Computed values

| compound | symmetry | system | functional | volume [Å³/atom] | lab value |
|---|---|---|---|---|---|
| MnTe2Zn | No. 115 | - | LDA+U | 26.9 | - |
| Ca2AuBi | Immm | - | PET-OMat-S (machine-learned potential) | 27.8 | - |
| PtSiTi | No. 216 | at 4 GPa | PET-OMAD-S (machine-learned potential) | 16.3 | - |
| W2MoGeC4 | P3m1 | - | HSE12s+SOC | 12.3 | - |
| ordered Mg0.75Zn0.25O | No. 65 | at 2 GPa | MS-B86bl | 9.6 | - |
| γ-selenium dioxide | No. 26 | - | rVV10 | 14.6 | SeO2 (P42/mbc): volume = 14.75 Å³/atom (286 K, diffraction) |
| TaMn4Ru | F-43m | -2% biaxial strain in the (111) plane | HSE06 | 11.8 | - |
| SnSi4C5 | I-4 | - | r2SCAN | 11.3 | - |